Simulation summary

formula & space group & system & observed & theory & remark & result \\
\hline
monoclinic Ba$_{4}$Zn$_{2}$Bi$_{3}$P & Cm & - & - & HSE & - & theoretical minimum direct band gap 0.917 eV \\
Si-III & - & -1% biaxial strain in the (001) plane & unstrained Si (Ia-3): volume 18.26 Å³/atom (diffraction) & GGA-PBEsol & - & cell volume per atom 17.7 Å3/atom \\
tetragonal SrYAl$_{4}$ & I-4m2 & - & - & r²SCAN & - & density of electronic states g(E) within roughly 0.2 eV on either side of the Fermi level 0.620 states/eV per atom \\
rhombohedral Al$_{7}$N$_{2}$P$_{4}$As & R3m & - & - & r²SCAN & - & heat of formation -0.67 eV per atom \\
tetragonal MgCdSi$_{2}$As$_{4}$ & I-4 & - & - & r²SCAN & without LO-TO splitting & ω$_{max}$(Γ) 390 1/cm \\
cubic InTe & Fm-3m & -1% uniaxial strain along [111] & - & HISS & - & lowest zone-center optical phonon frequency (negative if imaginary) 74.60 1/cm \\
trigonal TaMo$_{3}$Se$_{7}$Te & P3m1 & at 3 GPa & - & BEEF-vdW & - & density of electronic states g(E) within roughly 0.4 eV on either side of the Fermi level 0.262 states/eV per atom \\
AuNi2In & I-4m2 & - & - & GGA-PBEsol & without LO-TO splitting & ω$_{max}$(Γ) 207 1/cm \\
rhombohedral ZnSnCl$_{6}$ & R-3 & - & - & LDA & - & cell volume per atom 21.3 Å3/atom \\
BaAgPO4 & I-4 & - & - & r2SCAN+D3(BJ) & without LO-TO splitting & ω$_{max}$(Γ) 1011 1/cm \\
cubic InNiSb & F-43m & - & - & rev-vdW-DF2 & - & theoretical energy band gap 0.00 eV \\
monoclinic Rb$_{2}$CdThSe$_{4}$ & P2/m & - & - & TASK & - & harmonic mean of the directional hole effective masses 0.814 mₑ \\